First-principles data

| Formula | Symmetry | System | Method | Remark | Result | lab value |
|---|---|---|---|---|---|---|
| InCrHf2 | P4/mmm, no. 123 | - | HSE06 hybrid DFT | - | density of states within about 0.4 eV of the Fermi level 0.427 states/eV per atom | - |
| Ga3PtSr | C2/c, no. 15 | Si-for-Ga substitution (Si_Ga) (5-fold site), 1 in 18 | SG4 | doubtful: it includes the strain energy of another functional's geometry | substitution energy -0.21 eV | - |
| Cd12Be3AsSe14 | I-4, no. 82 | - | r2SCAN meta-GGA | - | lattice constant a 9.385 Å; lattice constant c 17.70 Å | - |
| LiCsTeBr5Cl | P1, no. 1 | - | SevenNet-l3i5+D3(BJ) (machine-learned potential) | - | bulk modulus 12 GPa | - |
| TaPtCuZn | F-43m | Ni substituting for Pt, 1 in 8 | HSE06 hybrid DFT | - | substitution energy 1.39 eV | - |
| ZrSnS2Te2 | - | Br substituting for S (next to 2 Sn and 1 Zr) in a sheet, 1 in 12 | r2SCAN meta-GGA | - | substitution energy -0.61 eV | - |
| Rh4Cr (110) | I4/m, no. 87 | 12.6 Å film | DFT (PBEsol) | - | mean distance to the nearest neighbour 2.567 Å; distance between the film's outermost nuclei 11.43 Å; shortest distance between two atoms 2.512 Å | - |
| CuLi5O4 (100) | C2/m, no. 12 | 8.9 Å film | HSEsol | - | calculated band gap 2.41 eV | - |
| PdRh2Ru (110) | P4/mmm, no. 123 | 3.8 Å film | r2SCAN meta-GGA | - | work function 5.05 eV | - |
| Ru2NiAl2 | I4mm | - | PET-OMat-S (machine-learned potential) | - | formation energy -0.42 eV/atom | - |
| Pb2TeSe | Pmma, no. 51 | - | PET-OMAD-S (machine-learned potential) | - | volume 31.5 Å³/atom | - |
| SeO3 | R-3c, no. 167 | - | SevenNet-l3i5 (machine-learned potential) | - | volume 9.8 Å³/atom | SeO3 (P-421c): volume = 15.32 Å³/atom (diffraction) |
| Au2TlRbI4 | I222, no. 23 | - | DFT (PBEsol) | - | shear modulus (Hill average) 3.14 GPa; Young's modulus (Hill average) 8.59 GPa; Poisson's ratio (Hill average) 0.368; longitudinal speed of sound in a polycrystal 1.516 km/s; transverse speed of sound in a polycrystal 0.693 km/s | - |
| TlCaI3 | P2_1/m, no. 11 | two-dimensional (2D) nanosheet, 1 layer | vdW-DF-cx | - | electron affinity 2.51 eV | - |
| wurtzite-stannite MnCu2GeS4 | - | neutral Ge-on-Mn antisite defect (Ge_Mn), 32-atom cell, from the pure elements | HSE06 hybrid DFT | doubtful: it includes the strain energy of another functional's geometry | formation energy 2.88 eV | - |
| AlIn2BSb4 | P1, no. 1 | neutral missing In atom (V_In) (site 1 of 2), 32-atom cell | N12 | - | density of states within about 0.4 eV of the Fermi level 0.265 states/eV per atom | - |
| Zr4Hf2S3 | P-1, no. 2 | - | HSE06 hybrid DFT | - | formation energy -1.21 eV/atom | - |
| delta-Pd2Al3 | P-3m1 | Sb substituting for Pd, 1 in 12 | PBEsol+SOC | - | density of states within about 0.4 eV of the Fermi level 0.219 states/eV per atom | - |
| Ir3Ti2Zr3 | P6_3/mcm, no. 193 | - | WC | doubtful: it includes the strain energy of another functional's geometry | formation energy -0.79 eV/atom | - |
| AcKSeTe (11-20) | R3m, no. 160 | 7.0 Å film | HSE12 | - | calculated smallest direct gap 2.493 eV | - |
| PtSn4-type Sn4Ir (010) | - | 5.7 Å film | vdW-DF-cx | doubtful: it includes the strain energy of another functional's geometry | surface energy 0.79 J/m2 | - |
| TiZrHf2N4 | P4/mmm, no. 123 | C-for-N substitution (C_N) (next to 4 Hf and 2 Zr), 1 in 16 | PBEsol+DMFT | - | largest lasting moment of a d shell in the paramagnet 0.204 μB; largest instantaneous moment of a d shell 1.473 μB | - |
| C38-type AlMnGe | - | Au-for-Ge substitution (Au_Ge), 1 in 8 | PBEsol+DMFT | - | largest lasting moment of a d shell in the paramagnet 1.996 μB; largest instantaneous moment of a d shell 2.606 μB | - |
| BiZnBaSb (100) | I4/mmm, no. 139 | 11.3 Å film | HSE06 hybrid DFT | - | density of states within about 0.2 eV of the Fermi level 0.310 states/eV per atom | - |